* MoSeTe (R3m): B3LYP calculated smallest direct gap 2.263 eV
* CsAuCuCl₃ (#40): HSE06+D3(BJ) calculated smallest direct gap 2.400 eV
* YLaAl₂O₆ (#146), fixed YLuAl₂O₆ cell: GGA-PBEsol calculated smallest direct gap 4.490 eV
* In₂Ge₂O₅ (#164), fixed Sc₂Ge₂O₅ cell: rVV10 calculated smallest direct gap 0.577 eV
* 2H-WSe₂, [11̄00], [0001] shear strain component = +1.5%: LDA calculated smallest direct gap 1.549 eV; vs experiment: unstrained WSe2 (2H, P63/mmc): smallest direct gap 1.71 eV (77 K, A exciton transition energy, exciton binding not added)
* Pb₃Zn₂S₃Se₂ (#160), fixed Pb₃Cd₂S₃Se₂ cell: GGA-PBE calculated smallest direct gap 0.585 eV
* rutile-type ZrO₂: WC calculated smallest direct gap 3.465 eV; vs experiment: ZrO2 (monoclinic, P21/c): smallest direct gap 5.3 eV (electron energy loss spectroscopy)
* Ga4AsP3 (P-43m): LDA calculated smallest direct gap 1.019 eV
* TaNbO₅ (#6), +2.4% equibiaxial strain in (010), other strain components zero: GGA-PBE calculated smallest direct gap 2.522 eV
* Ba₂SrTi₃O₉ (#25), +1% [100] uniaxial strain, lateral dimensions fixed: r²SCAN calculated smallest direct gap 2.622 eV
* zinc-blende CdTe (#216): GW (G₀W₀@LDA) calculated smallest direct gap 1.162 eV; vs experiment: band gap 1.5 eV (sphalerite, at Γ)
* ScAl2BN4 (P3m1): GGA-PBEsol calculated smallest direct gap 2.288 eV
* cubic AlSb, +1% uniaxial strain parallel to [111]: GW (G₀W₀@PBE) calculated smallest direct gap 2.191 eV; vs experiment: unstrained AlSb (F-43m): smallest direct gap 2.22 eV (300 K)
* Y6AlN7 (C2/m): HSE06+D3(BJ)-ATM calculated smallest direct gap 1.831 eV
* SbBN₂ (#12), biaxial ε∥ = +1.2%, (100) plane: GLLB-SC calculated smallest direct gap 1.274 eV
* CaSrHf₂O₆ (#123), external pressure of 3 GPa: HSE06@PBE calculated smallest direct gap 5.901 eV
* Si₄Ge₃Sn (#6), +2% equibiaxial strain in (001), other strain components zero: HSE (remark: doubtful: the step to a band edge, which was taken from another method's bands, may not hold here) calculated smallest direct gap 0.733 eV
* HfGeSi₄N₈ (#6): HSE06@PBE calculated smallest direct gap 4.286 eV
* Ga₂S₂Te (#109), biaxial ε∥ = -2.4%, (001) plane: GGA-PBE calculated smallest direct gap 1.933 eV
* HfZrO4 (P-4m2), +1.12% shear strain between [110] and [001]: HSE06@PBE calculated smallest direct gap 6.352 eV
* Ga₂AlP₃ (#156), fixed Ga₂AlAs₃ cell: PBE0@PBE calculated smallest direct gap 2.259 eV
* InGaP₂ (#160), biaxial ε∥ = +2%, (0001) plane: vdW-DF-cx calculated smallest direct gap 0.524 eV; vs experiment: unstrained InGaP2 (alloy, F-43m): band gap 1.9 eV (295 K)
* Ga₂B₂N₃As (#25), external pressure of 1 GPa: HSE06@PBE calculated smallest direct gap 1.714 eV
* TiSi₃C₄ (#156): GGA-PBE calculated smallest direct gap 1.103 eV
* Ge₇Si (#12), biaxial ε∥ = +0.5%, (001) plane: LDA calculated smallest direct gap 0.331 eV
* InAl₃P₄ (#156), biaxial ε∥ = +2%, (112̄0) plane: GGA-PBEsol calculated smallest direct gap 1.506 eV
* Cd₂SnMgO₄ (#25), biaxial ε∥ = +1.6%, (001) plane: PBE0@PBE calculated smallest direct gap 3.251 eV
* Sr₂TiZrO₆ (#123): WC calculated smallest direct gap 2.102 eV
* WTe2, sheet: GGA-PBEsol calculated smallest direct gap 1.209 eV
* Sb₂S₃ (#12), biaxial ε∥ = +1.5%, (001) plane: PBE0@PBE calculated smallest direct gap 1.881 eV; vs experiment: unstrained Sb2S3 (Pnma): smallest direct gap 1.72 eV (single crystal, optical absorption)
* In₂PAs (#115), +1% equibiaxial strain in (001), other strain components zero: PBE+D3(BJ) (remark: doubtful: the gap is so narrow that the bands may be crossed or inverted) calculated smallest direct gap 0.037 eV
* Ge₄SSe₂Te (#6), biaxial ε∥ = +0.5%, (001) plane: HSE06@PBE calculated smallest direct gap 1.154 eV